211 MAX phase Nb2AlC, Au replacing Nb, 1 out of 16; BLYP (remark: doubtful: it includes the strain energy of another functional's geometry); substitution energy 2.65 eV
Hf2Pt2InSb(110) [I-42d, no. 122], 6.7 Å slab; r²SCAN; workfunction 4.35 eV
Ac2SiBr2 [P-3m1, no. 164], two-dimensional crystal, 3-layer; HSE06+D3(BJ); electron affinity 4.02 eV
As4Se3 [R-3m], Si substituting for As (3-fold site), 1 in 28; r2SCAN+D3(BJ) (remark: doubtful: the moment doesn't fit the electron count, so bands are partly filled on this k-mesh); total magnetization of the cell 0.557 μB; highest spin magnetic moment among all atomic sites 0.056 μB
Au2AgIn2 [Pmmn, no. 59], neutral In interstitial, 30-atom host supercell; HISS; N(E) within ~0.4 eV of EF 0.272 states/eV per atom
TiTaSn4 [I4/mcm, no. 140], neutral Ta vacancy, 24-atom host supercell; HSE; N(E) within ~0.4 eV of EF 0.450 states/eV per atom
Sn2Ge5 [P1, no. 1], neutral Sn vacancy (site 2 of 4), Sn-rich limit, 28-atom supercell; GGA-PBEsol; E_form 2.10 eV
Ti3TaRu2 [P4/mmm], (110) surface, 6.5 Å film; r²SCAN; workfunction 4.41 eV
In2GaAl3P6 [C2, no. 5], neutral Al on the In site (site 1 of 2), 36-site supercell, all Δμ = 0 relative to the elemental phases; PET-OMat-S (machine-learned potential); E_form -0.81 eV
NbW(110) [Amm2, no. 38], 8.3 Å slab; HSE; workfunction 3.88 eV
chalcopyrite CdSnP2 [I-42d], Si substituting for Sn, 1 in 8; HSE; theoretical maximum gap around the Fermi energy 1.364 eV; theoretical highest occupied to lowest unoccupied eigenvalue gap 1.364 eV; vs measured: undoped CdSnP2 (I-42d): band gap 1.17 eV
glaserite-type Rb3NaRu2O8; SCAN+rVV10; highest spin magnetic moment among all atomic sites 1.074 μB
RhCuSe4(100) [P2/m, no. 10], 9.6 Å slab; r2SCAN+SOC (remark: doubtful: it includes the strain energy of another functional's geometry); surface energy per unit area 0.48 J/m2
Ag8Sn [I4/mmm, no. 139]; PET-OMat-S (machine-learned potential); bulk modulus B 82 GPa
KN3 [R-3m], (11-20) surface, 8.3 Å film; HSE; E_vac − E_VBM 5.66 eV
ordered W0.2Mo0.8S2 [Cm, no. 8], two-dimensional crystal, 1-layer-thick film; PET-OMat-S+D3(BJ) (machine-learned potential); formation enthalpy -0.91 eV atom⁻¹
K4PbF6 [R-3c, no. 167], neutral Pb vacancy, 44-site supercell, all Δμ = 0 relative to the elemental phases; GGA-PBEsol (remark: doubtful); E_form 3.48 eV
MnCu14Zn [Amm2]; r2SCAN+rVV10; N(E) within ~0.4 eV of EF 0.333 states/eV per atom; near-EF spin polarization -14.52 %; highest spin magnetic moment among all atomic sites 3.973 μB
HfCoGe2 [P4/nmm, no. 129]; GGA-PBEsol (remark: without LO-TO splitting); highest-frequency Γ mode without LO–TO splitting 310 cm^-1
CeMo2CSi2 [P4/mmm, no. 123], neutral Ce vacancy, 24-site supercell, all Δμ = 0 relative to the elemental phases; HSE (remark: doubtful: it includes the strain energy of another functional's geometry); E_form 5.17 eV
In4GaAs3Sb2 [Cm, no. 8], neutral In vacancy (site 1 of 4), 30-atom host supercell; r²SCAN; theoretical highest occupied to lowest unoccupied eigenvalue gap 0.000 eV
HfZr3N4 [P-6m2], Pb substituting for Hf, 1 in 4; BEEF-vdW; N(E) within ~0.4 eV of EF 0.288 states/eV per atom
CsK2YbP2O8 [P-3m1], neutral K vacancy, 28-atom cell; r²SCAN (remark: 4f levels left out; 4f moments left out); total magnetization of the cell 3 μB; highest spin magnetic moment among all atomic sites 0.461 μB
Ba2IrCu [R3m, no. 160], neutral Ir vacancy, 28-atom host supercell; HSE; N(E) within ~0.4 eV of EF 0.491 states/eV per atom
KNaMoO2F4(100) [P4/nmm, no. 129], 12.0 Å slab; BEEF-vdW (remark: doubtful: the cells may differ in a second way, such as a distortion that only some of them made, so their differences needn't come from the stated change); E_vac − E_VBM 7.32 eV
Sc4Ag2ZnGa(11-20) [R-3m, no. 166], 9.5 Å slab; r²SCAN; mean nearest-neighbor separation 2.840 Å; height difference between the highest and lowest nuclei in the film 7.328 Å; min. internuclear distance 2.762 Å
TaMo8(110) [I4/mmm, no. 139], 13.3 Å slab; HSE; workfunction 4.54 eV
Mo2C (dimolybdenum carbide) [R-3m, no. 166], (11-20) facet, 5.9 Å slab; r2SCAN+SOC; N(E) within ~0.2 eV of EF 0.795 states/eV per atom
Lu5Ga3O [Fmmm, no. 69], neutral Ga vacancy (14-fold site), 36-atom host supercell; GGA-PBEsol; N(E) within ~0.4 eV of EF 0.652 states/eV per atom
La3Al2 [P4/mbm, no. 127], Ca replacing La (6-fold site), 1 out of 18; r²SCAN; N(E) within ~0.4 eV of EF 1.103 states/eV per atom
In8Al2As8BiSb [Pm, no. 6]; HSE; theoretical electronic band gap 0.16 eV
MgZn2-type BaMg2, Ca replacing Ba, 1 out of 12; r²SCAN; lattice parameter a 6.617 Å; lattice constant c 10.53 Å; ⟨d⟩ from the doped site to its 16 NNs 3.842 Å; change in average atomic volume -1.414 %